According to LDA, GeSiS2Se2 (space group P1) (P1 configuration, 58% heteroatomic pairs) (remark: doubtful) has a harmonic average of the effective mass of holes over crystal directions of 1.112 m0. At the rev-vdW-DF2 level, Sn2Si3C4Ge (space group R3m) (at 6 GPa) shows a relative volume change of -5.901 %. At the GGA-PBEsol level, TaSi (space group Cmmm) (remark: without LO-TO splitting) shows an ω_max(Γ) of 398 cm^-1. According to GGA-PBEsol, AuSn2Sb2 (space group C222) has a theoretical band gap of 0.00 eV. According to PET-MAD-S 1.6 (machine-learned potential), In2O (space group Pn-3m) has a volume of 20.6 Å³ per atom. At the GGA-PBEsol level, Ag2TeO3 (space group C2/m) (uniaxial ε_[100] = -3%, ε_⊥ = 0) shows a conduction-band effective mass of 1.08 m0. According to SevenNet-l3i5 (machine-learned potential), Cu2GeSe3 (space group Cm) has a ΔH_f of -0.21 eV atom⁻¹. When Cu2GeSe3 (Cc) is measured, the formation enthalpy is -173.9 kJ/mol (powder, 298 K, EMF with a solid Cu+ electrolyte). At the GGA-PBE level, CuCdO2 (space group P4/nmm) (remark: doubtful: it includes the strain energy of another functional's geometry) shows a ΔH_f of -0.47 eV atom⁻¹. According to GGA-PBE, Bi2SbS3 (space group P-3m1) (at 1 GPa) (remark: doubtful) has a DOS(E_F) of 0.507 states/eV per atom. According to GGA-PBEsol, Ni2Al5 (space group I4/mmm) (uniaxial strain ε = +2.4% along [110]) has an avg. transverse strain ε_T of -0.627 %. According to GGA-PBE, a 2D sheet of FeBr2 (constrained to the FeCl2 lattice) has a work function of 4.97 eV. At the r²SCAN level, Cs3FBr2 (space group P-6m2) shows a volume of 40.7 Å³ per atom.